Simulation summary

The As_{S} defect (5-fold site) in GeNa2S3 (No. 14) (substituted fraction x = 1/12) was studied in GGA-PBEsol, where its substitutional energy equals 2.54 eV.
Hg2S3SeZn2 (010) (No. 8) (4.0-Å-thick slab) was studied in WC (remark: doubtful: it includes the strain energy of another functional's geometry), where its surface energy γ equals 0.35 J m⁻².
Within optB88-vdW, Al8CoRh7 (No. 65) (middle dopant–dopant configuration) (remark: doubtful: it includes the strain energy of another functional's geometry) is found to have an E(pair) − E(isolated defects) of -0.005 eV.
Within HSE06 hybrid DFT, Ti4PdAu (P4/mmm) is found to have an average DOS within approximately ±0.4 eV of the Fermi level of 0.460 states/eV per atom.
The neutral Se_{i} defect in HfSe6Te2Zr3 (No. 156) (36-atom host supercell, chemical potentials taken from the elemental phases) was studied in rVV10, where its energy of formation equals 1.49 eV.
A (10-11)-oriented surface of MgHfO3 (magnesium hafnate) (No. 148) (17.5-Å-thick slab) was studied in r2SCAN+D3(BJ), where its surface energy γ equals 1.90 J m⁻².
Within MACE-MPA-0 (machine-learned potential), Mg substituting for Al in In2AlSb3 (P1) (1 in 6) is found to have a substitutional energy of -0.70 eV.
Within r2SCAN meta-GGA, a neutral Si vacancy (next to 2 Ge and 2 Si) in GeSi3 (Pmmn) (32-atom cell) is found to have an average outward movement of the atoms coordinating the defect site of -0.242 Å and a largest host-atom relaxation distance of 0.390 Å.
Within PET-MAD-S 1.6 (machine-learned potential), Ba4Ru4AsP3F4 (I4mm) is found to have a formation energy from the elements of -2.22 eV atom⁻¹.
Within HSE06 hybrid DFT, the As_{O} defect (4-fold site) in Sr2SnO4 (strontium orthostannate) (No. 64) (substituted fraction x = 1/16) (remark: doubtful: a hybrid seldom loses a moment, so this one has probably kept a false state from its start) is found to have a calculated widest band gap in the vicinity of the Fermi level of 1.676 eV, a calculated E_gap (HOMO-LUMO) of 0.000 eV, a total magnetization of the cell of 0.000 μB and a highest spin magnetic moment among all atomic sites of 0.000 μB. Measurements on undoped Sr2SnO4 (Cmce) find an optical gap of 4.6 eV (roughly, at an unstated temperature, by optical absorption).
Ba9In4 (No. 87) was studied in PET-OMAD-S (machine-learned potential), where its atomic volume equals 43.1 A^3/atom.
Within revTPSS, the Rh_{Si} defect in C40 molybdenum disilicide (substituted fraction x = 1/18) (remark: doubtful: it includes the strain energy of another functional's geometry) is found to have a substitutional energy of 1.29 eV.